Calculated properties

tetragonal CdPbTe$_2$ (I4/mcm), at 4.5 GPa
functional: DFT-r2SCAN
a: 7.841 Å
c: 7.275 Å
theoretical density: 8.535 g/cm3
nearest-neighbor distance averaged over all atoms: 2.971 Å
shortest Pb–X distance (X in the first shell): 3.368 Å
maximum first-shell bond length around lead: 3.921 Å

ε-iron monosilicide
functional: DFT (LDA)
remark: doubtful: the gap is so narrow that the bands may be crossed or inverted
calculated E$_{gap}$: 0.1 eV
experimental value: band gap = 0.06 eV (cubic, single crystal, electrical resistivity)

La2YAlO6 (P3m1), on the lattice of La2YScO6
functional: DFT-PBE
calculated minimum vertical band gap: 2.749 eV

cubic Fe$_4$N (tetrairon mononitride) (Pm$\bar{3}$m), -0.5% uniaxial strain along [001]
functional: rSCAN
remark: doubtful
volume: 11 Å³/atom
experimental value: unstrained Fe4N (P-43m): volume = 10.89 Å³/atom (diffraction)

alpha-quartz GeO2 (P3221)
functional: PBE+D3(BJ)
remark: doubtful: it includes the strain energy of another functional's geometry
energy per atom referenced to the Pbcn structure: 28.74 meV/atom

orthorhombic Ge$_4$Si$_3$Sn (Amm2), +2.4% shear strain between [100] and [001]
functional: DFT-PBE
nearest-neighbor distance averaged over all atoms: 2.447 Å
shortest Ge–X distance (X in the first shell): 2.401 Å
maximum first-shell bond length around germanium: 2.612 Å

rock-salt yttrium monoarsenide
functional: DFT-PBE
theoretical density: 5.501 g/cm3
nearest-neighbor distance averaged over all atoms: 2.913 Å
a: 5.827 Å
average nearest-neighbor distance at the 6-coordinate As site: 2.913 Å
experimental value: density = 5.59 g/cm³ (298 K), a = 5.786 Å (NaCl type)

monoclinic CoGePt$_3$Si$_3$ (Pm)
functional: PET-OMat-S (machine-learned potential)
volume: 15 Å³/atom

tetragonal GeS$_4$Sn (I$\bar{4}$), +2.4% uniaxial strain along [100]
functional: mBJ
remark: doubtful
hole effective mass m$_h$* harmonically averaged over directions: 0.877 mₑ

monoclinic Cs$_2$LaTe$_6$YZn$_2$ (C2/m), +1% uniaxial strain along [001]
functional: DFT-PBE
conduction-band effective mass: 0.35 mₑ

trigonal Mg$_2$O$_3$Zn (P$\bar{3}$m1), +1% biaxial strain in the (0001) plane
functional: BLYP
remark: doubtful
hole effective mass m$_h$* harmonically averaged over directions: 1.849 mₑ

theta-Al2O3 (C2/m)
functional: GLLB-SC
conduction-band effective mass: 0.42 mₑ

orthorhombic Mo$_2$N$_4$NbTi (Pmmm)
functional: AM05
remark: without LO-TO splitting
ω$_{max}$(Γ): 605 cm-1

monoclinic Hf$_3$S$_8$Zr (C2/m), -0.8% uniaxial strain along [001]
functional: PET-OMat-S+D3(BJ) (machine-learned potential)
volume: 21 Å³/atom

cubic GaPbTa$_6$ (Pm$\bar{3}$)
functional: SCAN
calculated E$_{gap}$: 0.0 eV

orthorhombic GeO$_4$Si (Cmmm), +1.5% uniaxial strain along [100]
functional: GW (G0W0 from PBE)
calculated E$_{gap}$: 5.4 eV